{"compound": "orthorhombic TiHfSi4 (titanium hafnium silicide)", "space_group": "F222, no. 22", "system": "lattice parameters set to TiVSi4 values", "method": "PBEsol", "D(E) averaged from about 0.2 eV below to about 0.2 eV above E_F [states/eV per atom]": 0.314}
{"compound": "cubic FeCo2Si (iron cobalt silicide)", "space_group": "Fm-3m, no. 225", "measured": "ordered moment = 2.6 μB (L2_1 full Heusler, for Fe, 300 K, XMCD at L2)", "method": "r2SCAN", "average v_F [10⁵ m/s]": 8.498, "maximum spin magnetic moment on a single atom [μB]": 3.092}